BaPd2P4 (I4/mmm): calculated and measured properties

Lattice constant c
- calculated, DFT-r2SCAN: 5.963 Å
- measured: 5.936 Å (single crystal, single-crystal X-ray diffraction)

Lattice constant a
- calculated, DFT-r2SCAN: 6.844 Å
- measured: 6.831 Å (single crystal, single-crystal X-ray diffraction)